Calculated properties

| crystal | symmetry | expt. | functional | volume [Å^3/atom] |
|---|---|---|---|---|
| rhombohedral ZnGe₂SiTe₂ | #160 | - | PBE+D3(BJ) | 26.1 |
| orthorhombic antimony selenide | #62 | volume = 26.92 Å³/atom (diffraction) | PET-OMat-S+D3(BJ) (machine-learned potential) | 26.4 |
| tetragonal CaPd₂As₂ | #139 | - | GGA-PBEsol | 18.6 |
| triclinic Cu₂ZnSnSe₂S₂ | #1 | - | GGA-PBEsol | 21.0 |
| cubic SnPb₃Te₄ | #221 | - | MACE-MPA-0 (machine-learned potential) | 34.8 |
| half-Heusler lithium zinc phosphide | - | volume = 16.08 Å³/atom (diffraction) | GGA-PBE | 15.8 |
| orthorhombic CoPt₂CuAl₈ | #65 | - | PET-OMat-S (machine-learned potential) | 16.7 |
| rhombohedral ErTlSeTe | #160 | - | MACE-MPA-0 (machine-learned potential) | 32.0 |
| tetragonal KMg₂AsS | #119 | - | optB88-vdW | 29.9 |
| tetragonal TiNbCN | #123 | - | PET-OMat-S (machine-learned potential) | 10.6 |
| MgCd5S6 | P31m | - | GGA-PBEsol | 24.4 |
| trigonal ordered Ge₀.₇₅Si₀.₂₅ | #156 | - | PET-OMat-S (machine-learned potential) | 22.9 |